Computed values

crystal	symmetry	system	theory	remark	result	experiment
rutile VO2	P42/mnm	(100) surface, 9.1 Å film	PBE	doubtful	density of states within about 0.2 eV of the Fermi level 0.666 states/eV per atom	-
ZrSnTe4	P-3m1	antimony substitutional on tin (SbSn), 1 in 4	rev-vdW-DF2	-	substitution energy 0.32 eV	-
TaNb2CN2	Imm2	-	PBEsol	-	density of states within about 0.2 eV of the Fermi level 0.325 states/eV per atom	-
NbWS4	P-6m2	Bi substituting for S (next to 3 Nb), 1 in 16	MACE-MPA-0 (machine-learned potential)	doubtful: it includes the strain energy of another functional's geometry	substitution energy 1.34 eV	-
YSc3AlN5	Cm	neutral native nitrogen interstitial (N_i), 30-atom cell, from the pure elements	PBEsol	doubtful	formation energy 1.70 eV	-
L12 hafnium trialuminide (1 1 1)	Pm-3m	16.4 Å film	PBE	-	density of states within about 0.2 eV of the Fermi level 0.387 states/eV per atom	-
CoNiB2 (1 0 0)	Pmn21	8.9 Å film	LDA	-	work function 5.59 eV	-
FeTeSe	Pmn21	-	LAK	-	calculated widest gap near the Fermi level 0.936 eV; calculated gap between filled and empty levels 0.936 eV	-
Pb3STe2	I4/mmm	(100) surface, 6.7 Å film	PBEsol	-	work function 4.36 eV	-
Ti2AlC MAX phase	P63/mmc	(10-10) surface, 10.6 Å film	PET-MAD-S 1.6 (machine-learned potential)	-	surface energy 2.81 J/m2	-
InGaAlAs3 (11-20)	P3m1	6.3 Å film	LDA	-	ionization potential 5.25 eV	-
YNbO4 (yttrium niobate)	P2/c	-	PBEsol	-	volume 12.0 Å³/atom	YNbO4 (C2/c): volume 12.22 Å³/atom (diffraction)